First-principles data

crystal, symmetry, system, experiment, method, remark, result
HfTi2Ga, P4/mmm, -, -, PET-MAD-S 1.6 (machine-learned potential), -, elastic modulus C44 61.74 GPa; Poisson's ratio from the Hill-averaged bulk and shear moduli 0.300; polycrystalline longitudinal elastic wave velocity vl 4.420 km s⁻¹; transverse sound velocity vt of the polycrystalline aggregate 2.361 km s⁻¹; elastic Debye temperature θD 303.2 K
wurtzite cadmium(II) selenide, -, -2% (10-10) biaxial strain, -, r2SCAN meta-GGA, -, lowest q = 0 optical phonon frequency ν_opt (minus sign if imaginary) 31.12 cm⁻¹
Zn3SnSe3Te, "P3m1, No. 156", -, -, r2SCAN meta-GGA, -, calculated lowest direct bandgap 1.176 eV
In2SrBa2AsP3, "Cm, No. 8", -, -, DFT (PBEsol), -, volume per atom 27.6 Å³/atom
Ga4LaCa, "Imm2, No. 44", -, -, vdW-DF2, -, volume per atom 24.8 Å³/atom
AlNb4C2P, "P-6m2, No. 187", -, -, PET-MAD-S 1.6 (machine-learned potential), -, bulk modulus B 189 GPa
TaTiAl, "P4/nmm, No. 129", -, -, TPSS, doubtful: it includes the strain energy of another functional's geometry, ΔEf -0.12 eV per atom
tin dichloride, "P2_1/m, No. 11", -, "SnCl2 (Pnma): band gap = 3.9 eV (300 K, diffuse reflectance)", DFT (PBEsol), -, calculated Eg 2.60 eV
SnTiCa2O6, "Fm-3m, No. 225", -, -, r2SCAN meta-GGA, doubtful, hole eff. mass (directional harmonic avg.) 1.119 m₀
Hg4CdTe5, "R3m, No. 160", -, -, MS1, -, volume per atom 34.7 Å³/atom
zinc-blende cadmium monosulfide, -, -, "band gap = 2.5 eV (β, zincblende)", HSE06 hybrid DFT, -, calculated lowest direct bandgap 2.095 eV
Sn3O4, P21/c, "+2% uniaxial strain along [001], other dimensions held", -, HSE12s, -, calculated lowest direct bandgap 2.623 eV
Ta2TiW5, Pmm2, -, -, DFT (PBEsol), -, volume per atom 16.4 Å³/atom
SnAlTi2, "I-4m2, No. 119", -, -, HSE06 hybrid DFT, -, lowest q = 0 optical phonon frequency ν_opt (minus sign if imaginary) 150.6 cm⁻¹
AgLaTe2, R-3m, -, -, optB88-vdW, -, elastic Debye temperature θD 151.4 K
TcRbF6, "Fm-3m, No. 225", +2% (110) biaxial strain, -, WC, -, E_strained − E_unstrained 1.212 meV atom⁻¹; mean in-plane stress σ∥ (positive = tensile) 0.344 GPa
CdKClBr2, "P2_1/m, No. 11", -, -, WC, -, calculated lowest direct bandgap 3.200 eV
YSbO4, "I4_1/amd, No. 141", -, -, DFT (PBEsol), without LO-TO splitting, ω_max(Γ) 795 cm⁻¹
Ag3Zr6TiHf2, "Cmmm, No. 65", +1.5% (001) biaxial strain, -, DFT (PBEsol), -, lowest q = 0 optical phonon frequency ν_opt (minus sign if imaginary) 80.24 cm⁻¹
Au3Cu2Ca, "P6/mmm, No. 191", -, -, r2SCAN meta-GGA, -, volume per atom 18.4 Å³/atom
ZnMoN2, P63/mmc, -, -, AM05, -, G_VRH 115.6 GPa; VRH Young's modulus 304.4 GPa; elastic modulus C11 533.7 GPa; elastic modulus C12 201.8 GPa; elastic modulus C13 138.2 GPa
ZnCuScMg, "F-43m, No. 216", -, -, HISS, -, bulk modulus B 75 GPa
CuAgB2S2Se2, C2, -, -, HISS, -, calculated lowest direct bandgap 3.246 eV
stannous selenide, "Fmm2, No. 42", external pressure of 4 GPa, -, DFT-LDA, without LO-TO splitting, ω_max(Γ) 164 cm⁻¹